First-principles data

GFN1-xTB (tight binding) predicts that wurtzite BeTe [P63mc] (-0.75% biaxial strain in the (0001) plane) has an atomic volume of 21.2 Å³/atom.
PBE+D3(BJ) predicts that a sheet of SnGeS2Se2 (remark: doubtful) has an E_vac − E_VBM of 5.76 eV.
MACE-MPA-0 (machine-learned potential) predicts that TiSn2HfO8 [P-1] has an atomic volume of 12.1 Å³/atom.
r2SCAN predicts that In₄GaP₅ [#44] (-2.4% strain applied along the [001] axis) has an electron effective mass of 0.09 m_0.
PBE gives W₂ReO₉ [#65] a first-shell Re bond distance (max.) of 1.910 Å.
PBE0@PBE predicts that LiHTa₂O₆ [#146] has a calculated minimum direct band gap of 6.150 eV.
SevenNet-l3i5 (machine-learned potential) gives RbLiSe [#216] (remark: without LO-TO splitting) a highest Γ-point phonon frequency of 141 cm⁻¹.
LDA gives NbNiSi [#216] a density of states N(E) averaged over approximately E_F ± 0.2 eV of 0.927 states/eV per atom and a ⟨v_F⟩ of 3.137 10⁵ m/s.
PBEsol gives Hg2Zn3S4Se [Imm2] a first-shell S bond distance (max.) of 2.538 Å.
HSE06 gives InGa₂ScN₄ [#111] a calculated minimum direct band gap of 3.008 eV.
PBE+D3 gives Pb₂CGe [#160] an atomic volume of 22.1 Å³/atom.
Experiment gives unstrained NiTe (P63/mmc) a volume of 18.15 Å³/atom (diffraction). PW91 predicts that NiAs-type nickel(II) telluride [#194] (+0.5% equibiaxial strain in (0001)) has an atomic volume of 19.0 Å³/atom.
PBE+D3(BJ) predicts that tungsten sulfoselenide [#8] (-2% equibiaxial strain in (001)) has an atomic volume of 18.2 Å³/atom.
PET-MAD-S 1.6 (machine-learned potential) predicts that Ga₄P₃As [#156] has an atomic volume of 20.9 Å³/atom.
LDA predicts that In₂PAs [#115] (-2% equibiaxial strain in (100)) (remark: doubtful: the gap is so narrow that the bands may be crossed or inverted) has a calculated minimum direct band gap of 0.102 eV.
SevenNet-l3i5 (machine-learned potential) predicts that Na₃Fe₃GeO₈ [#10] has a G_VRH of 50.85 GPa, an E_VRH of 130.5 GPa, a polycrystalline Poisson's ratio ν (Hill average) of 0.283, a polycrystalline longitudinal sound velocity of 6.351 km/s, an aggregate shear-wave velocity V_S of 3.493 km/s and a Debye temperature from elastic wave velocities of 511.9 K.
LDA predicts that Ag₂SiTeO₆ [#146] (+3.6% equibiaxial strain in (0001)) (remark: doubtful) has a strain energy of 25.63 meV per atom.
HSE06@PBE gives MgZnSe₂ [#8] (+2.4% strain applied along the [001] axis) a calculated minimum direct band gap of 2.754 eV.
PBE predicts that BAlAsBi [#156] (remark: without LO-TO splitting) has a highest Γ-point phonon frequency of 570 cm⁻¹.
PBE predicts that sodium cobalt silicate [#12] has a total magnetic moment per atom of 0.38 μB per atom.
PBE gives CrNi₃Tl₂Se₄ [#115] (-1% strain applied along the [001] axis) a density of states N(E) averaged over approximately E_F ± 0.2 eV of 0.914 states/eV per atom, a spin polarisation near the Fermi level of 38.84 % and a largest atomic spin magnetic moment of 2.808 μ_B.
PBE predicts that SnSiO₄ [#3] (remark: doubtful: it includes the strain energy of another functional's geometry) has a ΔE_f of -1.99 eV atom⁻¹.
LDA predicts that ZrHfN₂ [#123] has a density of states N(E) averaged over approximately E_F ± 0.2 eV of 0.300 states/eV per atom and a ⟨v_F⟩ of 10.33 10⁵ m/s.
PBE predicts that Cs2AgGaCl6 [P-3m1] (+1.6% uniaxial strain along [0001]) has an a of 7.399 Å, a c of 6.844 Å, a calculated density of 3.357 g/cm^3, an avg. NN distance r_NN of 2.708 Å, a min. Ag–1NN distance of 2.793 Å and a first-shell Ag bond distance (max.) of 2.793 Å.